1. rock-salt ScC, (001) facet, 13.9 Å film: BLYP (remark: doubtful: it includes the strain energy of another functional's geometry) surface energy 1.08 J/m²
2. Mg3 S4 Zn1 in P4/mmm, (110) facet, 7.6 Å film: MACE-MPA-0 (machine-learned potential) surface energy 0.36 J/m²
3. Na1 O2 Tm1 in I41/amd, (001) facet, 10.3 Å film: PBE electron affinity 3.58 eV
4. Al2 Co1 Cu1 in Pmc21, (010) facet, 15.3 Å film: PBE density of states within about 0.2 eV of the Fermi level 0.499 states/eV per atom
5. β-CsCl, (001) facet, 3.4 Å film: PBEsol mean distance to the nearest neighbour 3.450 Å, distance between the film's outermost nuclei 0.000 Å, shortest distance between two atoms 3.450 Å
6. Ba1 Ca1 O6 Sn2 in I-42m: PBEsol formation energy -2.28 eV per atom
7. Al1 Ga1 In1 N3 in P21, (100) facet, 14.7 Å film: revPBE+D3(BJ) ionization potential 5.24 eV
8. S1 Si1 Zr1 in P4/nmm, Cl_S, 1 in 8: PBE substitution energy 0.86 eV
9. cubic Mn2O3, neutral Cu_i, 40-atom cell: PBEsol net spin moment of the cell 65 μB, largest spin moment on one atom 3.285 μB
10. zinc-blende AlP in F-43m, (110) facet, 7.7 Å film: PBEsol surface energy 0.98 J/m²
11. Mo1 Se4 Ti1 in P-6m2: GFN1-xTB (tight binding) (remark: doubtful: it relaxed to a cell whose proportions differ from the given one's by over 8%) density of states within about 0.4 eV of the Fermi level 0.646 states/eV per atom
12. In2 Mg1 Se4 in R-3m, two-dimensional (2D) nanosheet, 2 layers: r²SCAN electron affinity 4.57 eV
13. GaSe, sheet: SCAN electron affinity 3.89 eV
14. rock-salt InN, (001) facet, 7.0 Å film: PBEsol calculated band gap 0.00 eV [measured: bulk InN (P63mc): band gap 0.7 eV (approximate)]
15. Al1 In3 N6 Sc2 in C2/m, (010) facet, 4.8 Å film: r²SCAN mean distance to the nearest neighbour 2.123 Å, distance between the film's outermost nuclei 3.212 Å, shortest distance between two atoms 2.069 Å
16. N1 V1 in P63/mmc, (10-10) facet, 7.1 Å film: PBE work function 4.28 eV [measured: N1 V1 (Fm-3m): work function 3.56 eV]
17. hexagonal Na3Sb, Cd_Na (9-fold site), 1 in 18: PBEsol (remark: doubtful) net spin moment of the cell 0.157 μB, largest spin moment on one atom 0.007 μB
18. ThCr2Si2-type BaRu2As2, P_As, 1 in 10: r²SCAN density of states within about 0.4 eV of the Fermi level 0.359 states/eV per atom
19. YS, (001) film, about 11 Å thick, with Gd for the outermost Y: HSE06 net magnetic moment 1.78 μB per atom
20. Sn3S2Se4 in Cm, I substituting for S (site 1 of 2), 1 in 6: PBE+D3(BJ) lattice constant a 13.93 Å, lattice constant b 3.802 Å, lattice constant c 8.989 Å, mean distance from the doped site to its 3 nearest neighbours 3.054 Å, change in volume per atom 4.503 %
21. MnFeV2O7 in C2, neutral O vacancy (site 4 of 4), 33-atom cell, from the pure elements: PBE formation energy 3.92 eV
22. O9 Re1 W2 in Cmmm, Cl_O (site 1 of 4), 1 in 18: PBEsol (remark: doubtful) density of states within about 0.4 eV of the Fermi level 0.233 states/eV per atom
23. Mo1 N1 Ta1 in P4/nmm, (100) facet, 6.2 Å film: MACE-MPA-0 (machine-learned potential) surface energy 2.62 J/m²
24. Pd2As in P-62m, Ge substituting for As (site 1 of 2), 11.1% Ge: r²SCAN density of states within about 0.4 eV of the Fermi level 0.475 states/eV per atom
25. La1 Lu1 O3 in P-3m1: r²SCAN calculated widest gap near the Fermi level 4.485 eV, calculated gap between filled and empty levels 4.485 eV [measured: La1 Lu1 O3 (Pnma): optical gap 5.6 eV (at an unstated temperature, on a single crystal)]
26. Bi2 Te3 in R-3m: WC calculated band gap 0.20 eV [measured: band gap 0.13 eV (298 K)]
27. Bi1 Pt1 Te1 in P213, (001) facet, 6.8 Å film: optB88-vdW ionization potential 4.50 eV
28. Mn2 O7 V2 in C2/m, neutral v_Mn, 33-atom cell: r2SCAN+rVV10 net spin moment of the cell 23 μB, largest spin moment on one atom 3.818 μB
29. Hg2 S4 Se1 Zn3 in R3m: PET-OMAD-S (machine-learned potential) bulk modulus 65 GPa
30. VMoN2 in P-3m1, (10-10) surface, 4.8 Å film: r²SCAN density of states within about 0.2 eV of the Fermi level 0.500 states/eV per atom
31. SnSiGe2O8 in P-1: PBE hole mass (harmonic mean over directions) 1.398 m_e, shear modulus (Hill average) 122.9 GPa, Young's modulus (Hill average) 308.3 GPa, highest zone-centre vibration of the computed cell 791.7 cm⁻¹, energy of mixing from SnGeO4 and SiGeO4 in the P21/c structure 37.24 meV/atom, Poisson's ratio (Hill average) 0.254
32. Ge3 Si5 in Cm: LDA lattice constant a 14.40 Å, lattice constant b 3.866 Å, lattice constant c 6.683 Å